First-principles data

CoIr5Ni3 in P31m / PBEsol / volume: 13 Å³/atom
RbCO3 in R-3c, No. 167 / LDA / volume: 18 Å³/atom; vs measured: RbCO3 (P21/c): volume = 15.37 Å³/atom (diffraction)
BaSiSe3 in C2/m, No. 12 / HSE06 / volume: 29 Å³/atom
IrAgCu2Al4 in P3m1, No. 156 / r2SCAN+SOC / volume: 15 Å³/atom